DFT results

crystal, space group, functional, remark, result, experiment
MgCd2P2, P-3m1, hybrid DFT (HSE06), -, "calculated smallest direct band-gap energy Eg,dir 1.19 eV; calculated band-gap energy (incl. SOC) 0.94 eV", -
OsZrSr2O6, C2/m, hybrid DFT (HSE06), -, "calculated smallest direct band-gap energy Eg,dir 1.40 eV", -
RaCm2F8, C2/m, hybrid DFT (HSE06), -, "calculated smallest direct band-gap energy Eg,dir 7.03 eV; calculated band-gap energy (incl. SOC) 6.10 eV", -
MnMgBi2S4Cl2, C2/m, hybrid DFT (HSE06), -, "calculated smallest direct band-gap energy Eg,dir 2.49 eV; calculated band-gap energy (incl. SOC) 1.90 eV", -
Ce3Cs2S6, C2/m, hybrid DFT (HSE06), -, "calculated smallest direct band-gap energy Eg,dir 1.39 eV", -
YMnInSe3, Cmcm, hybrid DFT (HSE06), -, "calculated smallest direct band-gap energy Eg,dir 2.06 eV", -
GaBa2SbS5, Cmc21, r²SCAN+rVV10, -, "calculated smallest direct band-gap energy Eg,dir 1.84 eV; calculated band-gap energy (incl. SOC) 1.46 eV", -
TlPb2IrO8, Cmmm, hybrid DFT (HSE06), -, "calculated smallest direct band-gap energy Eg,dir 0.80 eV", -
TlNa6Br8, Fm-3m, hybrid DFT (HSE06), -, "calculated smallest direct band-gap energy Eg,dir 0.82 eV", -
CrSrTeO6, P-31c, hybrid DFT (HSE06), -, "calculated smallest direct band-gap energy Eg,dir 2.94 eV; calculated band-gap energy (incl. SOC) 2.90 eV", -
AgYFr2I6, Fm-3m, hybrid DFT (HSE06), -, "calculated smallest direct band-gap energy Eg,dir 3.77 eV; calculated band-gap energy (incl. SOC) 3.38 eV; calculated min. direct gap (incl. SOC) 3.53 eV", -
YK3Sb2Te6, C2/m, hybrid DFT (HSE06), -, "calculated smallest direct band-gap energy Eg,dir 2.05 eV; calculated band-gap energy (incl. SOC) 1.72 eV; calculated min. direct gap (incl. SOC) 1.91 eV", -
PaOBrCl, R3m, hybrid DFT (HSE06), -, "calculated smallest direct band-gap energy Eg,dir 2.22 eV", -
MnLaCsCl6, P312, hybrid DFT (HSE06), -, "calculated smallest direct band-gap energy Eg,dir 5.33 eV", -
Fe4Cu3LuO12, Im-3, hybrid DFT (HSE06), -, "calculated smallest direct band-gap energy Eg,dir 2.04 eV", -
Zr2HfN4, Cmcm, hybrid DFT (HSE06), -, "calculated smallest direct band-gap energy Eg,dir 0.97 eV; calculated band-gap energy (incl. SOC) 0.72 eV; calculated min. direct gap (incl. SOC) 0.97 eV", -
UCeLi2F8, I-4, hybrid DFT (HSE06), -, "calculated smallest direct band-gap energy Eg,dir 2.64 eV", -
Tl5Se2I, I4/mcm, hybrid DFT (HSE06), -, "calculated smallest direct band-gap energy Eg,dir 1.03 eV; calculated band-gap energy (incl. SOC) 0.85 eV; calculated min. direct gap (incl. SOC) 0.85 eV", -
PdNaCl4, P21/c, r²SCAN+rVV10, -, "calculated smallest direct band-gap energy Eg,dir 0.93 eV", -
KNdS2, R-3m, GW (G0W0@r²SCAN), 4f levels left out, "calculated smallest direct band-gap energy Eg,dir 4.41 eV; quasi-particle pole strength at the valence band top 0.77; QP weight at the CBM 0.81", -
LiCaMnF6, C2/c, hybrid DFT (HSE06), -, "calculated smallest direct band-gap energy Eg,dir 3.47 eV", -
C15H15NO5, P-1, hybrid DFT (HSE06), -, "calculated smallest direct band-gap energy Eg,dir 3.47 eV; calculated band-gap energy (incl. SOC) 3.42 eV", -
ordered Li2Te0.5S0.5, P4/mmm, hybrid DFT (HSE06), -, "calculated smallest direct band-gap energy Eg,dir 3.08 eV; calculated band-gap energy (incl. SOC) 2.84 eV; calculated min. direct gap (incl. SOC) 2.84 eV", -
Zn3PI2Br, Pm, hybrid DFT (HSE06), -, "calculated smallest direct band-gap energy Eg,dir 2.75 eV; calculated band-gap energy (incl. SOC) 2.66 eV; calculated min. direct gap (incl. SOC) 2.66 eV", -
MnCr2O4, Fd-3m, GW (G0W0@r²SCAN), -, "calculated smallest direct band-gap energy Eg,dir 3.62 eV; calculated band-gap energy (incl. SOC) 3.62 eV; separation of the spin-resolved valence band edges Ev↑ and Ev↓ 0.22 eV; separation of the spin-resolved conduction band edges Ec↑ and Ec↓ 0.00 eV; quasi-particle pole strength at the valence band top 0.71; QP weight at the CBM 0.73", "band gap = 2.5 eV (single crystal, 10 K, optical conductivity onset from reflectivity)"
NpNiNaS3, Cmcm, hybrid DFT (HSE06), -, "calculated smallest direct band-gap energy Eg,dir 1.48 eV", -
MgAgPO4, I-4, hybrid DFT (HSE06), -, "calculated smallest direct band-gap energy Eg,dir 4.70 eV; calculated band-gap energy (incl. SOC) 4.10 eV", -
Tl4ThS4, C2/m, hybrid DFT (HSE06), -, "calculated smallest direct band-gap energy Eg,dir 2.41 eV; calculated band-gap energy (incl. SOC) 1.93 eV; calculated min. direct gap (incl. SOC) 2.19 eV", -
Tl2SnF4, P21/m, hybrid DFT (HSE06), -, "calculated smallest direct band-gap energy Eg,dir 3.38 eV; calculated band-gap energy (incl. SOC) 3.12 eV; calculated min. direct gap (incl. SOC) 3.34 eV", -
HgFr4Sb2, R-3m, hybrid DFT (HSE06), -, "calculated smallest direct band-gap energy Eg,dir 1.30 eV; calculated band-gap energy (incl. SOC) 0.99 eV; calculated min. direct gap (incl. SOC) 1.08 eV", -
PdCs4P2Se8, P21/c, hybrid DFT (HSE06), -, "calculated smallest direct band-gap energy Eg,dir 2.38 eV; calculated band-gap energy (incl. SOC) 2.32 eV", -
SnY3K3S8, R-3m, hybrid DFT (HSE06), -, "calculated smallest direct band-gap energy Eg,dir 1.68 eV; calculated band-gap energy (incl. SOC) 1.64 eV; calculated min. direct gap (incl. SOC) 1.64 eV", -